Q: What does r²SCAN give for tetragonal AlZn₂Nb [P4/mmm]?
A: The average volume per atom is 15 Å³ per atom.

In the lab, B4COCl6 (R3m) shows a volume of 22.69 Å³/atom (292 K, diffraction).
Task: estimate the rev-vdW-DF2 result for rhombohedral B₄COCl₆ [R3m].
Answer: average volume per atom 21 Å³ per atom

Task: estimate the HSEsol result for trigonal MnZn₃S₄ [P3m1].
Answer: average volume per atom 20 Å³ per atom

Q: What does r²SCAN give for In2GeSe [I-42d]?
A: The average volume per atom is 30 Å³ per atom.

Task: estimate the r²SCAN result for ScPdSb [P63/mmc].
Answer: average volume per atom 20 Å³ per atom

Task: estimate the r²SCAN+rVV10 result for monoclinic ZrKS₂F [P2₁/m].
Answer: average volume per atom 23 Å³ per atom

When V2Sr3O8 (R-3m) is measured, the volume is 14.10 Å³/atom (diffraction).
Task: estimate the r²SCAN+rVV10 result for palmierite-type V₂Sr₃O₈.
Answer: average volume per atom 14 Å³ per atom

Task: estimate the rev-vdW-DF2 result for monoclinic C₂Cl₄F₂ [P2₁/c].
Answer: average volume per atom 20 Å³ per atom

Task: estimate the r²SCAN result for tetragonal Pt₆NiTi [P4/mmm].
Answer: average volume per atom 15 Å³ per atom

Q: What does r²SCAN give for Bi2NiMnO6 [P21/c]?
A: The average volume per atom is 12 Å³ per atom.

Experiment gives MoO2 (P21/c) a volume of 10.83 Å³/atom (diffraction).
Q: What does r²SCAN0 give for monoclinic MoO2 [P21/c]?
A: The average volume per atom is 11 Å³ per atom.

Task: estimate the r²SCAN result for orthorhombic CoNd₃Ge₂ [Pnma].
Answer: average volume per atom 25 Å³ per atom

Task: estimate the r²SCAN result for Ni2InSbO6 [R3].
Answer: average volume per atom 11 Å³ per atom

Task: estimate the r²SCAN result for tetragonal Gd₄Te₇ [P4̄2m].
Answer: average volume per atom 31 Å³ per atom

Task: estimate the r²SCAN result for Gd3Pd4Zn4 [Immm].
Answer: average volume per atom 19 Å³ per atom

Task: estimate the r²SCAN+rVV10 result for FeOCl-type ZrNI.
Answer: average volume per atom 24 Å³ per atom

In experiments on ReKO4 (I41), the volume is 16.84 Å³/atom (diffraction).
Q: What does r²SCAN+rVV10 give for monoclinic ReKO₄ [P2₁/c]?
A: The average volume per atom is 17 Å³ per atom.

Task: estimate the r²SCAN result for β1-Ni₃Si.
Answer: average volume per atom 10 Å³ per atom

In the lab, BaS3 (P21212) shows a volume of 24.16 Å³/atom (diffraction).
Q: What does r²SCAN give for tetragonal BaS₃ [P4̄2₁m]?
A: The average volume per atom is 25 Å³ per atom.

In the lab, In2Au (Fm-3m) shows a volume of 22.91 Å³/atom (diffraction).
Q: What does r²SCAN give for blue gold (In₂Au)?
A: The average volume per atom is 24 Å³ per atom.

Task: estimate the r²SCAN result for ThNbC2 [R-3m].
Answer: average volume per atom 15 Å³ per atom

Task: estimate the r²SCAN+rVV10 result for Y2PtSn [P4/mmm].
Answer: average volume per atom 24 Å³ per atom

Q: What does r²SCAN give for trigonal Al₃Ca₃SbSi₂O₁₄ [P321]?
A: The average volume per atom is 12 Å³ per atom.

As measured, CsLiSO3·2H2O (Cm) has a volume of 12.84 Å³/atom (diffraction).
Task: estimate the r²SCAN result for CsLiSO3·2H2O [Cm].
Answer: average volume per atom 13 Å³ per atom